Calculated properties

We ran DFT (PBEsol) on In2BaTe4 in P4/nbm, tetragonal and found that its volume is 36.2 Å³ per atom. We ran HSE06 hybrid DFT on CuPtCo(110) surface in I4mm, tetragonal (11.3 Å slab) (remark: doubtful: it includes the strain energy of another functional's geometry) and found that its surface formation energy is 1.75 J/m2. We ran r2SCAN meta-GGA on a thin film exposing the (110) face of AuLa2Ge (slab thickness of about 10 Å, surface indexed in the ordered cell) and found that its work function Φ is 2.87 eV. When Ag3Ni2Co3 in Cmmm, orthorhombic is calculated with PET-OMat-S (machine-learned potential) (remark: doubtful: the cell and its end members may not have kept one structure), the alloy formation enthalpy from the Cmmm parent compounds Ni5Ag3 and Co5Ag3 is 17.09 meV/atom. We ran HSE06 hybrid DFT on Zn3MgS4 in Pmm2, orthorhombic and found that its cell parameter a is 3.873 Å, its b-axis lattice constant is 7.757 Å and its lattice constant c is 5.486 Å. When Ta3B4 in Immm, orthorhombic is calculated with DFT-LDA, the density of states N(E) averaged over approximately E_F ± 0.4 eV is 0.273 states/eV per atom. We ran DFT (PBEsol) on FeHfScMg(110) surface in P4mm, tetragonal (8.6 Å slab) and found that its work function Φ is 3.80 eV. We ran r2SCAN meta-GGA on a Mg-for-Al substitution in AlTa3C2 in P63/mmc, hexagonal (doped with 12.5% magnesium) and found that its cell parameter a is 3.091 Å, its lattice constant c is 19.27 Å, its average bond length at the dopant site (12 nearest neighbors) is 2.999 Å and its relative variation of the volume per atom is 0.636 %. We ran r2SCAN+SOC on Zn2PdMg5 in Fmmm, orthorhombic and found that its density of states N(E) averaged over approximately E_F ± 0.4 eV is 0.292 states/eV per atom. We ran MACE-MPA-0 (machine-learned potential) on In3TlSc4Se8 in R-3m, rhombohedral and found that its Θ_D (elastic) is 235.2 K. When a neutral Zn antisite on the Mg site in ZnCdMgO3 in P-4m2, tetragonal (48-atom cell, μ_i = μ_i(pure element)) is calculated with HSE06 hybrid DFT, the E_form is 2.32 eV. When beta-Cu2V2O7 in C2/c is calculated with HSEsol (remark: not the ground state), the largest on-site spin moment is 0.762 μ_B. When Cu2V2O7 (Fdd2) is measured, the ordered moment is 0.93 μB (for Cu, neutron diffraction). When Fe2CoSn3 in Cmmm is calculated with r2SCAN meta-GGA (remark: doubtful), the volume is 18.2 Å³ per atom. When NiYF5 in C2/c, monoclinic is calculated with PBEsol+DMFT (remark: not the ground state), the largest local d moment surviving at long times in the paramagnet is 1.932 μ_B and the instantaneous d-shell moment (maximum over sites) is 1.949 μ_B. When ZnCsI3(110) surface in C2/m, monoclinic (8.2 Å slab) is calculated with MS2 (remark: doubtful: it includes the strain energy of another functional's geometry), the surface formation energy is 0.08 J/m2. When Ga substituting for Al in Ni5Al in Cmmm (1 in 6) is calculated with DFT (PBEsol), the cell parameter a is 3.525 Å, the b-axis lattice constant is 10.46 Å, the lattice constant c is 3.487 Å, the average bond length at the dopant site (12 nearest neighbors) is 2.487 Å and the relative variation of the volume per atom is 0.096 %. When hollandite-type MnO2(110) surface (20.6 Å slab) is calculated with HSE06 hybrid DFT (remark: not the ground state), the total magnetic moment per atom is 1.00 μ_B/atom. When a thin film exposing the (10-10) face of VMoC2 (approximately 10 Å thick, with B on the outermost C sites) is calculated with HISS, the work function Φ is 4.89 eV. When a neutral Zr-on-Si antisite in Zr3MnAl3Si2 in P-62m (27-atom cell) is calculated with MGGAC, the density of states N(E) averaged over approximately E_F ± 0.4 eV is 0.464 states/eV per atom. We ran r2SCAN meta-GGA on a neutral Sb antisite on the As site in In7As2Sb5 in C2/m, monoclinic (calculated in a cell of 42 atoms) and found that its density of states N(E) averaged over approximately E_F ± 0.4 eV is 0.522 states/eV per atom. When Al2AgNa3B2S8 in C2, monoclinic is calculated with r2SCAN meta-GGA (remark: doubtful: the cell and its end members may not have kept one structure), the alloy formation enthalpy from the I-4 parent compounds Ag2AlBS4 and Na2AlBS4 is -0.429 meV/atom. When W8ZnN9 in Cc, monoclinic (dopant pair: middle) is calculated with N12 (remark: doubtful: it includes the strain energy of another functional's geometry), the binding energy E_b of the defect pair (negative for attraction) is 0.145 eV. When a neutral missing Pt atom in Pt2La2Ca in P4/mbm, tetragonal (calculated in a cell of 30 atoms) is calculated with r2SCAN meta-GGA, the mean radial displacement of the defect's first coordination shell (positive outward) is 0.059 Å and the maximum host-atom displacement is 0.147 Å. When MoCa2N3 in P-1, triclinic is calculated with DFT (PBEsol), the enthalpy of formation is -1.01 eV atom⁻¹.